DFT results

At the r2SCAN level, the (10-10) surface of MgZrRh2 (P63/mmc) shows a surface energy per unit area of 1.6 J m-2.
At the r2SCAN level, Cs3Na9(BO3)4 (Cm) shows a magnetic moment per atom of 0.0 μB per atom.
At the r2SCAN+rVV10 level, Al$_6$HfTcSi$_{16}$O$_{48}$ (P1, no. 1) (remark: the magnetic order is undecided) shows a magnetic moment per atom of 0.0 μB per atom.
At the PET-MAD, on structures that it relaxed and DFT didn't level, a (110) slab of Ir$_2$FeMg (Fm$\bar{3}$m, no. 225) (remark: on (110), next to Fe and Ir) shows a dissociative adsorption barrier of gas-phase N$_2$ (MLIP, on MLIP-relaxed structures) of 0.86 eV, an activation energy for N$_2$* dissociation (ML potential energies and geometries) of 1.55 eV and a transition-state energy E$_{TS}$ for dissociative adsorption of N$_2$ (ML force field for both relaxation and energies) of 0.86 eV.
According to PBEsol, PbWTi$_2$ (P4/nmm, no. 129) has a volume per atom of 19 Å^3/atom.
At the r2SCAN level, ZrSr$_2$Ge$_4$O$_{12}$ (P4/nbm, no. 125) shows a volume per atom of 14 Å^3/atom.
At the r2SCAN level, Ni$_6$GeP$_2$ (P$\bar{6}$2c, no. 190) shows a formation energy from the elements of -0.4 eV per atom.
At the r2SCAN level, a (010) slab of Rh$_7$Ta$_4$Hf$_2$Sb$_7$ (P1, no. 1) (remark: may be polar) shows a surface energy per unit area of 1.7 J m-2.
Experimentally, Ta2Sr2O7 (Cmc21) has a volume of 13.84 Å³/atom (diffraction). According to r2SCAN, Ta$_2$Sr$_2$O$_7$ (P2$_1$/c, no. 14) has a volume per atom of 14 Å^3/atom.
According to r2SCAN, Pd$_7$AgO$_{12}$ (P2/m, no. 10) has a volume per atom of 12 Å^3/atom.
According to r2SCAN, Sn$_5$Mg$_2$Te$_8$ (P$\bar{3}$m1, no. 164) has a volume per atom of 31 Å^3/atom.
According to r2SCAN, ZnW$_3$Zr (P4/nmm, no. 129) has a mass density of 13.93 g/cm³, a formation energy ΔE$_{cp}$ relative to the most competing phases of 63 meV per atom, a cohesion energy of 6.30 eV per atom and a Fermi-level density of states of 0.40 per eV per atom.
At the r2SCAN level, ZnNiAs (P$\bar{4}$2m, no. 111) shows a shear modulus of elasticity of 44 GPa and an E-modulus of 117 GPa.
At the r2SCAN level, NbNaN$_2$ (I$\bar{4}$2d, no. 122) shows a mass density of 3.83 g/cm³, a formation energy ΔE$_{cp}$ relative to the most competing phases of 27 meV per atom and a cohesion energy of 5.24 eV per atom.
According to r2SCAN, Nb$_2$TiSr$_2$Tl$_2$O$_{10}$ (Ccc2, no. 37) has a shear modulus of elasticity of 27 GPa and an E-modulus of 69 GPa.
At the r2SCAN level, a (114) slab of NiTaB$_2$ (I4$_1$/amd, no. 141) shows an electron work function of 4.7 eV.
Experiment gives Ni3Si (Pm-3m) a Young's modulus of 139.3 GPa. At the r2SCAN level, Ni$_3$Si (I$\bar{4}$, no. 82) shows a shear modulus of elasticity of 59 GPa and an E-modulus of 161 GPa.
At the HSE06 level, Sr2CuO2Cl (R-3m) shows a computed VBM–CBM gap of 4.2 eV.
According to HSE06, Al$_4$SrO$_6$ (P$\bar{3}$1c, no. 163) has a computed direct gap E$_g$^dir of 4.28 eV.
At the r2SCAN level, PrCoSi (P4/nmm) (remark: 4f moments left out) shows a magnetic moment per atom of 0.0 μB per atom.
Experiment gives NbCuO3 (C2/m) a band gap of 1.89 eV (powder, diffuse reflectance). According to HSE06, NbCuO$_3$ (R3c, no. 161) has a computed VBM–CBM gap of 1.8 eV.
At the r2SCAN level, the H interstitial in Rh$_2$LaP$_2$ (I4/mmm, no. 139) shows a H binding energy (one added atom) of -1.00 eV, an effective volume of one added hydrogen atom of 8.0 Å³ and a H-induced change in net cell magnetic moment (one atom added) of 0.06 μ_B.
At the r2SCAN level, Cu$_7$O$_4$ (R$\bar{3}$m, no. 166) shows a volume per atom of 13 Å^3/atom.
According to HSE06, TlKSe$_2$ (I4/mcm, no. 140) has a volume per atom of 30 Å^3/atom.
According to r2SCAN, PtCo$_2$Fe (P4/mmm, no. 123) has a highest magnetic moment on any atom of 3.18 μ_B, a μ_0M_s of 1.70 T, an absolute value of the spin polarization at E$_F$ of 62 % and a FM stabilisation energy against the most favourable competing order of 144 meV per magnetic atom.
According to r2SCAN, Ir$_8$Ta$_5$Ti$_3$Li$_3$Si$_8$ (R3m, no. 160) has an incompressibility of 208 GPa.
At the r2SCAN level, Ti$_3$Ge$_2$Si$_2$Se (I$\bar{4}$m2, no. 119) shows a volume per atom of 16 Å^3/atom.
According to r2SCAN, NbTa$_3$Si$_2$ (Cmmm, no. 65) has a formation energy from the elements of -0.6 eV per atom.
According to r2SCAN, a (001) slab of TiSc$_4$N$_4$ (I4/m, no. 87) has a surface energy per unit area of 1.4 J m-2.
At the r2SCAN level, V5Si16 (C2) shows a formation energy from the elements of -0.1 eV per atom.
According to r2SCAN, Pd$_{15}$Mn$_8$Ge$_8$F (F$\bar{4}$3m, no. 216) has a highest magnetic moment on any atom of 4.06 μ_B, a μ_0M_s of 0.86 T, an absolute value of the spin polarization at E$_F$ of 38 % and a FM stabilisation energy against the most favourable competing order of 9 meV per magnetic atom.
At the HSE06 level, CaFe2O4-type La$_2$BaO$_4$ shows a computed direct gap E$_g$^dir of 4.61 eV and a computed E$_{gap}$ with SO coupling of 4.51 eV.